Simulation summary

Crystal; Symmetry; Case; Functional; Remark; Result; experiment
iridium ditelluride; C2/m, no. 12; (010) slab, t_film = 6.0 Å; RPBE; -; N(E) within ~0.2 eV of EF 0.596 states/eV per atom; -
BiSbTe3; R3m; sheet, 2 layers; r2SCAN+D3(BJ); doubtful; VBM depth below vacuum 5.11 eV; -
HfTiGe2Si2; C2, no. 5; -; PBEsol; -; N(E) within ~0.4 eV of EF 0.338 states/eV per atom; -
molybdenum mononitride; I4/mmm, no. 139; -; PBE; -; E_f -0.18 eV per atom; MoN (phase not stated): formation enthalpy -70 kJ/mol
GeC2Si7; Cm, no. 8; -; PBE; -; "mean interatomic distance between germanium and its 4 nearest neighbouring atoms 2.349 Å; mean interatomic distance between carbon and its 4 nearest neighbouring atoms 1.984 Å"; -
zirconium titanium silicide ZrTiSi4; C2/m, no. 12; (001) slab, t_film = 21.7 Å; PET-OMat-S (machine-learned potential); -; surface energy σ 1.54 J/m^2; -
α-NaS; P-62m; (10-10) surface, 11.0 Å film; PET-OMAD-S (machine-learned potential); -; surface energy σ 0.47 J/m^2; -
intermetallic Ru2CoNi3Al6; Cmmm, no. 65; (010) slab, t_film = 18.7 Å; SevenNet-l3i5 (machine-learned potential); -; surface energy σ 1.67 J/m^2; -
potassium rubidium hydride KRb3H4; Pm-3m, no. 221; -; PBEsol; -; "⟨ε∞⟩ 2.933; n∞ (orientational average) 1.712; refractive index difference ne − no 0.000"; -
indium aluminum nitride InAlN2; P3m1, no. 156; (11-20) slab, t_film = 9.9 Å; PBE0@PBE; -; VBM depth below vacuum 6.45 eV; -
ZrS2; P21/c; (001) surface, 6.2 Å film; HSE06@PBE; -; calculated smallest valence-to-conduction band gap at the same k-point 2.209 eV; -
Ti2CO2; I-4m2, no. 119; nanosheet, layer count 2; GLLB-SC; -; calculated E_gap 2.08 eV; -
Ni8GeSi3; Pm, no. 6; Zn substitutional on Ni (site 5 of 8), site fraction 1/16; SevenNet-0 (machine-learned potential); -; substitutional energy 0.75 eV; -
wurtzite aluminum nitride; P6_3mc, no. 186; (11-20) slab, t_film = 4.7 Å; PBEsol; -; conduction band minimum below the vacuum level 3.37 eV; AlN (wurtzite, P63mc): electron affinity 1.9 eV (298 K)
lanthanum platinum silicide LaPt2Si2; I4/mmm, no. 139; neutral La self-interstitial, 25-atom supercell, elemental reference states; r2SCAN; doubtful: it includes the strain energy of another functional's geometry; E_form 5.36 eV; -
germanium dioxide; P6_3/mmc, no. 194; -; SevenNet-l3i5 (machine-learned potential); -; V/N 21.3 Å³ per atom; GeO2 (P42/mnm): volume 9.26 Å³/atom (diffraction)
CsCl-type TaMo; -; Hf substitutional on Ta, site fraction 1/16; PBEsol; -; N(E) within ~0.4 eV of EF 0.726 states/eV per atom; -
intermetallic Ni3Fe; I4/mmm, no. 139; (100) slab, t_film = 5.3 Å; PBE; -; "average nearest-neighbor distance 2.461 Å; vertical distance between the film's topmost and bottommost nuclei 3.512 Å; separation of the closest pair of atoms 2.454 Å"; -
AlInGaPSb2; C222_1, no. 20; (110) slab, t_film = 17.2 Å; LDA; -; calculated E_gap 0.75 eV; -
intermetallic LaCu2; P6/mmm, no. 191; (10-11) slab, t_film = 10.5 Å; PBEsol; -; surface energy σ 1.00 J/m^2; -
beta-cobalt; -; -; PBEsol; -; V/N 10.4 Å³ per atom; volume 11.13 Å³/atom (diffraction)
antimony telluride; R-3m, no. 166; nanosheet, layer count 3; r2SCAN+D3(BJ); -; VBM depth below vacuum 4.58 eV; -
zinc-blende GaAs; F-43m; (110) surface, 6.0 Å film; revTPSS; -; conduction band minimum below the vacuum level 4.83 eV; electron affinity 4.07 eV (single crystal, (110) face, photoelectric threshold minus gap)
Sc2SeTe2; R-3m, no. 166; nanosheet, layer count 2; optB88-vdW; -; conduction band minimum below the vacuum level 5.17 eV; -
Sc3Y2AlN6; C2; -; PBE; -; E_f -1.58 eV per atom; -
Hf3SSe5; P3m1, no. 156; Br substitutional on Se (site 1 of 5), site fraction 1/20; r2SCAN+D3(BJ); doubtful; "total spin moment per cell 0.278 Bohr magnetons; highest spin magnetic moment among all atomic sites 0.034 Bohr magnetons"; -
Al3As2Sb; Cm, no. 8; Ge substitutional on Al (next to 3 As and 1 Sb), site fraction 1/15; SCAN; doubtful: it includes the strain energy of another functional's geometry; substitutional energy 1.88 eV; -
magnesium cadmium oxide MgCdO2; P4/mmm, no. 123; -; PBE; -; "Hill shear modulus 65.18 GPa; Young's modulus (Voigt–Reuss–Hill average) 168.7 GPa; mixing enthalpy with respect to Fm-3m CdO and Fm-3m MgO 147.3 meV per atom; VRH Poisson's ratio 0.294; isotropic aggregate VP 6.194 km/s; aggregate shear-wave velocity VS 3.345 km/s"; -
intermetallic PdNi; P-6m2, no. 187; (11-20) slab, t_film = 9.3 Å; PBEsol; -; electron work function 4.75 eV; -
calcium iron phosphide CaFe2P2; I4/mmm, no. 139; -; r2SCAN; -; N(E) within ~0.2 eV of EF 0.387 states/eV per atom; -
ScSbSe2Te; R3m; -; PBE; -; calculated smallest valence-to-conduction band gap at the same k-point 0.608 eV; -
titanium tin sulfide TiSnS4; -; nanosheet; PBE; -; E_f -0.76 eV per atom; -